At the HSE06@PBE level, cubic antiperovskite Ca3NSb (pressurized to 1.5 GPa) shows a calculated band gap of 1.29 eV.
At the LDA level, hexagonal Ta2BP (P6_3/mmc, No. 194) shows a volume of 13.6 Å³/atom.
According to HSE06, rhombohedral SrPtCuZn (R3m, No. 160) has a density of states within about 0.2 eV of the Fermi level of 0.351 states/eV per atom and a mean Fermi velocity of 7.051 10⁵ m/s.
At the r2SCAN level, orthorhombic ordered Hg0.25Mg0.75Se (Amm2, No. 38) shows a static dielectric constant of 9.4.
In the lab, Ga0.25Al0.75N (alloy, wurtzite, P63mc) shows a band gap of 5.25 eV (film, 300 K, deep-UV photoluminescence). At the PBEsol level, monoclinic ordered Ga0.25Al0.75N (C2/m, No. 12) (under biaxial strain of -2% in the (001) plane) shows a calculated smallest direct gap of 3.876 eV.
At the PET-MAD-S 1.6 (machine-learned potential) level, Hg2Tl4ClF3 (C222) shows a formation energy of -1.30 eV/atom.
At the optB86b-vdW level, tetragonal V4CrNi (P4/mmm, No. 123) shows a volume of 12.4 Å³/atom.
At the r2SCAN+D3(BJ) level, CdZn2Te3 (P31m) shows a mean electron effective mass of 0.12 m_e.
According to r2SCAN, monoclinic TaPt5 (C2/m, No. 12) (under biaxial strain of +3% in the (001) plane) has a volume of 15.9 Å³/atom.
According to HSE06, tetragonal Sc2TiSiC (P4/mmm, No. 123) has a formation energy of -0.71 eV/atom.
According to evGW0@r2SCAN, cubic Zr3GeO8 (P-43m, No. 215) (in the unit cell of Zr3SnO8) has a calculated band gap of 5.76 eV.
According to r2SCAN, monoclinic GaAl3P3As (Pm, No. 6) has a formation energy of -0.65 eV/atom.